DFT results

Y<sub>2</sub>LaNC<sub>2</sub> (P-3m1, trigonal), (0001) plane strained biaxially by -1%
functional: PET-OMAD-S (machine-learned potential)
mean atomic volume: 16.3 Å3/atom

GaY (Cmcm, orthorhombic)
functional: PBEsol
remark: doubtful: it relaxed to a cell whose proportions differ from the given one's by over 8%
mean atomic volume: 23.2 Å3/atom
experimental value: volume 23.79 Å³/atom (diffraction)

Ir<sub>3</sub>Ru (P-6m2, hexagonal)
functional: SevenNet-0 (machine-learned potential)
mean atomic volume: 14.4 Å3/atom

NiIr (Pm-3m, cubic)
functional: r²SCAN
mean atomic volume: 12.3 Å3/atom

Cs5HF4 (C2/m)
functional: r²SCAN
mean atomic volume: 27.9 Å3/atom

Zn<sub>5</sub>Co (R32, rhombohedral)
functional: SevenNet-l3i5 (machine-learned potential)
mean atomic volume: 13.7 Å3/atom

Rb3Al2GaBi3H3 (R3), +1% uniaxial strain along [1-100]
functional: HSE06
mean atomic volume: 28.4 Å3/atom

Rb2CaThS4 (P2/m)
functional: PBEsol
mean atomic volume: 28.2 Å3/atom

GeSe<sub>2</sub> (C222, orthorhombic)
functional: rev-vdW-DF2
mean atomic volume: 26.2 Å3/atom

Mn2CoZn (P4mm), +1.5% biaxial strain in the (100) plane
functional: PBEsol
remark: doubtful
mean atomic volume: 11.5 Å3/atom

A15 Cr<sub>3</sub>Ge, (001) plane strained biaxially by -2%
functional: MS2
mean atomic volume: 11.3 Å3/atom

CuPt<sub>2</sub>Zr (I4/mmm, tetragonal)
functional: TM
mean atomic volume: 15.4 Å3/atom

AlNaP<sub>2</sub>S<sub>6</sub> (C2, monoclinic)
functional: r2SCAN+D3(BJ)
mean atomic volume: 20.6 Å3/atom

In<sub>3</sub>N<sub>2</sub>As (P3m1, trigonal)
functional: PBEsol
mean atomic volume: 19.0 Å3/atom

Ge<sub>2</sub>TeS<sub>2</sub> (Cc, monoclinic)
functional: PET-MAD-S 1.6 (machine-learned potential)
mean atomic volume: 35.5 Å3/atom

InBa<sub>2</sub>O<sub>3</sub>Br (P4/nmm, tetragonal)
functional: PBEsol
mean atomic volume: 19.7 Å3/atom

Sb<sub>2</sub>Te (P4/nmm, tetragonal)
functional: r2SCAN+D3(BJ)
mean atomic volume: 31.8 Å3/atom

TaNbGe (Fmmm)
functional: OFR2
mean atomic volume: 16.7 Å3/atom

LaAgIn5 (P4/mmm)
functional: TM
mean atomic volume: 24.9 Å3/atom

ZnAgSc<sub>4</sub> (P4/mmm, tetragonal)
functional: r²SCAN
mean atomic volume: 21.4 Å3/atom

AlCu<sub>2</sub>BS<sub>4</sub> (I-4, tetragonal)
functional: r²SCAN
mean atomic volume: 16.2 Å3/atom

Hf4FeNi (P4/mmm)
functional: HSE06
mean atomic volume: 17.8 Å3/atom

PtNi<sub>3</sub>N (Pm-3m, cubic)
functional: BEEF-vdW
mean atomic volume: 11.2 Å3/atom

NaSbSe<sub>2</sub> (R-3m, rhombohedral)
functional: PET-OMat-S (machine-learned potential)
mean atomic volume: 26.5 Å3/atom